Calculated properties

Within DFT-r2SCAN, Co3RhSn3Ge3Te6 (space group R3) is found to have a ΔH_f of -0.2 eV atom⁻¹.
Within r2SCAN+U, Ag2NiPdO4 (space group P2/m) is found to have a site magnetic moment (max.) of 1.67 Bohr magnetons, a magnetisation μ_0M of 0.00 T, an absolute value of the spin polarization at E_F of 0.00 % and an energy change from FM to the most stable non-FM ordering of -6.6 meV per magnetic atom.
Within DFT-HSE06, Sc(C2H3O2)(OCN)F (space group P1) is found to have a ΔH_f of -1.4 eV atom⁻¹.
Within DFT-r2SCAN, a (001) slab of KPbSb (space group Pnma) is found to have an IP of 3.0 eV.
Within DFT-r2SCAN, a (11-2) slab of Zr8Re (space group C2/m) is found to have a surface formation energy of 1.8 J/m^2.
TaBO4 (space group I41/amd) (temperature: 300, grain: 20) was studied in DFT-r2SCAN, where its lattice thermal conductivity along the most conductive direction at 300 K (BTE, r2SCAN) equals 51.97 W/(m·K), its average lattice thermal conductivity κ_L at 300 K without isotope scattering (Boltzmann transport equation, r2SCAN) equals 46.26 W/(m·K), its four-phonon contribution to the total scattering rate of heat-carrying phonons at 300 K (BTE, r2SCAN) equals 2.3 %, its phonon MFP at 50% of cumulative κ_L at 300 K from the Boltzmann transport equation with r2SCAN equals 188.9 nm, its κ_lat along the a axis at 300 K from the phonon Boltzmann equation in r2SCAN equals 43.16 W/(m·K) and its r2SCAN lattice thermal conductivity κ_L in the b direction at 300 K from the phonon Boltzmann equation equals 43.16 W/(m·K).
Within perturbation theory (r2SCAN), ScSe2 (space group C2/m) is found to have an ε_∞ (AMSET input) of 8.9.
CdB4N4 (space group P-6m2) was studied in r2SCAN+rVV10, where its net magnetic moment μ equals 0.0 μB per atom.
Within DFT-r2SCAN, Ba4PbBi2SnO12 (space group R3) is found to have a net magnetic moment μ of 0.0 μB per atom.
Bi2Ge4Se7 (space group Cm) was studied in r2SCAN+D4, where its mean atomic volume equals 25 Å³ per atom.
Within DFT-r2SCAN, the (2-1-13) surface of Zr8Tc (space group R-3) is found to have a workfunction of 4.1 eV.
Within DFT-r2SCAN, palladium diarsenide (PdAs2) (space group Pnnm) is found to have a mean atomic volume of 19 Å³ per atom. In experiments on PdAs2 (Pa-3), the volume is 17.87 Å³/atom (diffraction).